Compound	Symmetry	System	Theory	Remark	Result	experimental value
HfSn₃Se₃S₅	-	two-dimensional crystal	PBEsol	-	average distance from each atom to its closest neighbor 2.571 Å; out-of-plane distance between the outermost atoms 3.265 Å; a-axis lattice constant 7.383 Å; unit cell dimension b 7.385 Å; average distance from Se to its 3 nearest neighbors 2.693 Å; average distance from S to its 3 nearest neighbors 2.575 Å	-
BiSb3Se6	-	Cd substituting for Sb (site 1 of 3) in a sheet, 1 in 6	LDA	doubtful: it includes the strain energy of another functional's geometry	substitution energy E_sub 0.02 eV	-
(112̄0) Cd₂Hg₂ZnTe₅ surface	R3m	thickness t = 4.6 Å	LDA	-	ionization energy 5.49 eV	-
Zr₂AlC MAX phase	-	V(Al)⁰, 32-atom supercell	PBEsol	-	electronic density of states near the Fermi level (within about 0.4 eV) 0.468 states/eV per atom	-
HfSSe	-	S(Se)⁰ in a sheet, 36-atom supercell	r²SCAN	-	calculated maximum bandgap in the neighbourhood of the Fermi energy 1.139 eV; calculated occupied-unoccupied gap 1.139 eV	-
(111) cubic Ag₂O surface	Pn3̄m	thickness t = 8.1 Å	PBE+D3(BJ)	-	ionization energy 5.12 eV	-
half-Heusler LiCdAs	-	-	HSE06	-	calculated band gap Eg 0.64 eV	-
(112̄0) ordered Ga₀.₅Al₀.₅N surface	R3m	thickness t = 7.8 Å	PBEsol	-	CBM depth below vacuum 3.77 eV	-
GaAs	Cmc2₁	-	GFN1-xTB (tight binding)	-	volume per atom 24.1 A^3/atom	GaAs (F-43m): volume 22.59 Å³/atom (diffraction)
ordered Ge₁.₅Si₁.₅C	R3m	-	PW91	-	electronic density of states near the Fermi level (within about 0.4 eV) 0.125 states/eV per atom	-
SrCdZnAs₂	P3m1	As(Cd)⁰, 45-atom supercell	r²SCAN	-	calculated maximum bandgap in the neighbourhood of the Fermi energy 0.721 eV; calculated occupied-unoccupied gap 0.000 eV	-
HfPtSe₄	P3̄m1	La(Pt), 1-in-4 replacement	PBE+D3(BJ)	doubtful	electronic density of states near the Fermi level (within about 0.4 eV) 0.260 states/eV per atom	-
(110) rock salt MgSe surface	Fm3̄m	thickness t = 9.7 Å	PBE	-	CBM depth below vacuum 4.07 eV	-
LuTe2	P4/nmm	neutral Te vacancy (5-fold site), 24-atom cell	PBEsol	-	avg. 1NN radial relaxation around the defect (+ outward, − inward) 0.155 Å; maximum displacement of a host atom from its unrelaxed position 0.183 Å	-
Ga4GeS8	C2/m	(110) surface, 7.0 Å film	r²SCAN	doubtful: the cells may differ in a second way, such as a distortion that only some of them made, so their differences needn't come from the stated change	calculated direct gap Eg,dir 2.315 eV	-
(010) cotunnite-type PbF₂ surface	-	thickness t = 7.7 Å	HSE06@PBE	-	calculated band gap Eg 5.70 eV	bulk PbF2 (CaF2 type, Fm-3m): band gap 5.0 eV (approximate)
GaInN2	P3m1	-	r²SCAN	-	a-axis lattice constant 3.359 Å; unit-cell parameter c 5.505 Å; crystal density 6.561 g/cm³; average distance from each atom to its closest neighbor 1.994 Å; average distance from In to its 4 nearest neighbors 2.123 Å	-
Hg2ZnTe3	C2	neutral O interstitial, 24-atom cell, from the pure elements	MACE-MPA-0 (machine-learned potential)	-	defect formation enthalpy ΔHf -1.03 eV	-
ordered In₀.₂₅Ga₀.₇₅Te	P3m1	Pb(In), 1-in-4 replacement	optB88-vdW	doubtful: it includes the strain energy of another functional's geometry	substitution energy E_sub 0.87 eV	-
(100) ordered Sr₀.₅Ca₀.₅H₂ surface	Pmn2₁	thickness t = 9.3 Å	PBE0@PBE	-	calculated direct gap Eg,dir 4.821 eV	-
CrOCl	-	Fe(Cr) in a sheet, 1-in-8 replacement	PBEsol	-	a-axis lattice constant 3.176 Å; unit cell dimension b 3.810 Å; out-of-plane distance between the outermost atoms 5.118 Å; average bond length at the dopant site (4 nearest neighbors) 2.081 Å; per-atom area change ΔA/A0 -0.106 %	-
Li₈HfO₆	R3̄	-	PBE	-	a-axis lattice constant 5.492 Å; unit-cell parameter c 15.48 Å	-
(112̄0) Cd₂AsCl surface	P3m1	thickness t = 4.4 Å	r²SCAN	-	CBM depth below vacuum 3.62 eV	-
Ag₂SnTe₃	Imm2	-	SevenNet-0 (machine-learned potential)	-	GH 5.87 GPa; E_VRH 16.57 GPa	-